Simulation summary

crystal	symmetry	system	theory	remark	result	experimental value
MoAg	P-6m2, #187	-	DFT-PBE	-	electronic DOS in a window of about ±0.2 eV centered on the Fermi energy 0.729 states/eV per atom; mean magnitude of the group velocity on the Fermi surface 6.005 10⁵ m/s	-
Zr3Se2S4	P-1, #2	+1% biaxial strain in the (001) plane	TASK	-	hole effective mass (harmonic mean over directions) 0.834 m_e	-
SnGe4Si	P3m1, #156	-	MACE-MPA-0 (machine-learned potential)	-	bulk modulus K 65 GPa	-
Mn3Ir	P6_3/mmc, #194	+0.8% biaxial strain in the (11-20) plane	DFT-PBEsol	-	theoretical VBM–CBM gap 0.00 eV	unstrained Mn3Ir (L12 (AuCu3 type), Pm-3m): band gap = 0 eV (metallic, no gap)
Bi3SbTe6	-	sheet	rSCAN	-	electron affinity χ 4.47 eV	-
Cd2ZnTe3	Imm2, #44	-	DFT-PBEsol	-	unit cell dimension a 4.478 Å; b-axis lattice constant 13.46 Å; c 6.367 Å; density 5.823 g/cc; mean nearest-neighbor separation 2.691 Å; shortest Zn–neighbor distance in the first coordination shell 2.627 Å	-
E-phase TiNiSi	-	+1.5% biaxial strain in the (100) plane	DFT-PBE	-	electronic DOS in a window of about ±0.4 eV centered on the Fermi energy 0.592 states/eV per atom; energy difference ΔE with respect to the unstrained lattice 5.778 meV atom⁻¹; average in-plane normal stress (+ tensile, − compressive) 4.759 GPa	-
Cd4SSe2Te	P3m1	-1% biaxial strain in the (0001) plane	Stillinger-Weber (force field)	-	energy difference ΔE with respect to the unstrained lattice 1.781 meV atom⁻¹; average in-plane normal stress (+ tensile, − compressive) -1.034 GPa	-
Zn4S3Se	P3m1	-	Stillinger-Weber (force field)	-	V/N 20.6 Å^3/atom	-
SnPbSi4Ge6	Pm, #6	-3% biaxial strain in the (010) plane	DFT-r2SCAN	-	unit cell dimension a 5.605 Å; b-axis lattice constant 4.142 Å; c 11.82 Å; density 5.286 g/cc; mean nearest-neighbor separation 2.382 Å; shortest Ge–neighbor distance in the first coordination shell 2.352 Å	-
WSiGe	P3_212, #153	-1.5% uniaxial strain along [0001]	MACE-MPA-0 (machine-learned potential)	-	V/N 14.1 Å^3/atom	-
CrSBr	-	sheet, +2.4% uniaxial strain in its plane, at right angles to a shortest lattice vector	PBE+U	-	net spin moment 1.00 μB per atom	-
Zn4ZrSb2As2	P4/mmm, #123	-1.5% biaxial strain in the (001) plane	DFT-r2SCAN	-	electronic DOS in a window of about ±0.2 eV centered on the Fermi energy 0.281 states/eV per atom; average in-plane normal stress (+ tensile, − compressive) -1.930 GPa	-
W4S3Te5	P3m1	-	rVV10	-	stiffness matrix element C44 16.46 GPa	-
beta-AgAlO2	-	-	DFT-PBEsol	-	V/N 12.6 Å^3/atom	volume = 12.73 Å³/atom (diffraction)
HfVS4	-	isolated sheet, +0.8% uniaxial strain in its plane, at right angles to a shortest lattice vector	DFT-PBEsol	-	net spin moment 0.17 μB per atom	-
CaLa2Cu2O6	I4/mmm, #139	-	revTPSS	-	theoretical VBM–CBM gap 0.00 eV	-
In2SeS	P-6m2, #187	-1.6% biaxial strain in the (0001) plane	HSE06@PBE	-	theoretical VBM–CBM gap 1.50 eV	-
VSe	Fm-3m	-	DFT-PBEsol	not the ground state	net spin moment 1.36 μB per atom	-
NiPb3P4	I-42m, #121	-	DFT-PBE	doubtful: it includes the strain energy of another functional's geometry	formation enthalpy 0.08 eV atom⁻¹	-
Mo4SSe7	Cm, #8	-	DFT (LDA)	doubtful	electron effective mass m* 0.53 m_e	-
cubic ZrO2	Fm-3m, #225	-	GW (G0W0 from PBE)	-	theoretical lowest direct bandgap 5.200 eV	ZrO2 (monoclinic, P21/c): smallest direct gap = 5.3 eV (electron energy loss spectroscopy)
Nb3Mo3PtAl	Pmm2, #25	-	PET-OMat-S (machine-learned potential)	-	wavenumber of the lowest-lying optical phonon at the Brillouin zone centre (negative if imaginary) 103.7 cm⁻¹	-
PdNi7Ge4Si4	Pm, #6	+0.8% uniaxial strain along [001]	BLYP	-	theoretical VBM–CBM gap 0.00 eV	-